DFT results

Calculations on a 2D sheet of ordered InTe0.5Se0.5 with r2SCAN meta-GGA yield an electron affinity χ of 3.76 eV.

With DFT-LDA, we obtain for the (001) face of monoclinic zirconia (5.3 Å thin film) (remark: doubtful: the cells may differ in a second way, such as a distortion that only some of them made, so their differences needn't come from the stated change) an electron affinity χ of 3.70 eV. As measured, ZrO2 (phase not stated) has an electron affinity of 2.07 eV.

With optB86b-vdW, we obtain for the (010) face of orthorhombic titanium orthosilicate (TiSiO4) [Pmn2_1] (9.0 Å thin film) an electron affinity χ of 4.93 eV.

With DFT (PBE), we obtain for a (11-20) film of GeTe (about 13 Å thick, with Sn for the outermost Ge) an electron affinity χ of 3.89 eV.

Calculations on an As-for-Te substitution (As(Te)) (site 3 of 3) in a sheet of ordered AlTe0.5Se0.5 (doped with 11.1% arsenic) with PBE+D3(BJ) yield an electron affinity χ of 4.88 eV.

With HSEsol, we obtain for a 2D sheet of 1T-tin diselenide (layer count 4) an electron affinity χ of 5.25 eV. Measurements on SnSe2 (P-3m1) find an electron affinity of 5.18 eV (n-type).

With rVV10, we obtain for a 2D sheet of hexagonal tungsten disulfide (WS2) [P6_3/mmc] (layer count 2) an electron affinity χ of 4.10 eV. Experiment gives WS2 (R3m) an electron affinity of 3.62 eV (film, 1 layer, inverse photoemission with UPS).

With DFT-LDA, we obtain for a (11-20) thin film of Na2HCl (approximately 7 Å thick, {110} in cubic notation) an electron affinity χ of 1.78 eV.

With DFT (PBEsol), we obtain for the (11-20) face of rhombohedral potassium yttrium tetrafluoride (KYF4) [R-3m] (6.0 Å thin film) an electron affinity χ of 1.88 eV.

With HSE06@PBE, we obtain for the (110) face of zinc-blende gallium arsenide [F-43m] (10.0 Å thin film) an electron affinity χ of 3.92 eV. Measurements on it find an electron affinity of 4.07 eV (single crystal, (110) face, photoelectric threshold minus gap).

Calculations on the (11-20) face of trigonal SnSi2Ge3 [P3m1] (H-capped slab of thickness 6.1 Å) with DFT (PBEsol) yield an electron affinity χ of 3.28 eV.

With DFT (PBEsol), we obtain for a 2D sheet of W3TeS5 (remark: doubtful) an electron affinity χ of 4.13 eV.

Calculations on the (10-10) face of wurtzite cadmium sulfide (10.7 Å thin film) with DFT (PBE) yield an electron affinity χ of 4.39 eV. In experiments on CdS (P63mc), the electron affinity is 4.5 eV.

With DFT (PBE), we obtain for a sheet of WMoS4 an electron affinity χ of 4.15 eV.

With DFT (PBEsol), we obtain for the (0001) face of β-silicon nitride (5.9 Å thin film) an electron affinity χ of 3.93 eV. In experiments on Si3N4 (amorphous), the electron affinity is 2.1 eV.

Calculations on the (010) surface of fergusonite YNbO4 [C2/c] (10.9 Å film) with HSE06@PBE yield an electron affinity χ of 2.87 eV.

Calculations on the (311) face of cubic sodium telluride (Na2Te) [Fm-3m] (8.7 Å thin film) with DFT-LDA yield an electron affinity χ of 2.45 eV.

With r²SCAN+D3(BJ), we obtain for a (10-10) film of GaN (about 11 Å thick) an electron affinity χ of 4.08 eV.

Calculations on a (110) thin film of indium arsenide (InAs) (around 11 angstroms thick, outermost arsenic swapped out for phosphorus) with DFT (PBE) yield an electron affinity χ of 4.33 eV.

Calculations on the (001) surface of scheelite-type SrMoO4 [I41/a] (6.1 Å film) with HSE06@PBE yield an electron affinity χ of 2.66 eV.

Calculations on a (001) thin film of yttrium nitride (YN) (roughly 15 angstroms thick) with PBE0@PBE yield an electron affinity χ of 2.44 eV.

Calculations on the (0001) face of β-germanium nitride [P6_3/m] (7.8 Å thin film) with HSE06 hybrid DFT yield an electron affinity χ of 4.95 eV.

With DFT (PBE), we obtain for a sheet of AlGaTeSe (remark: doubtful) an electron affinity χ of 3.80 eV.

Calculations on a 2D sheet of Hf6S10TeSe with DFT (PBE) yield an electron affinity χ of 5.00 eV.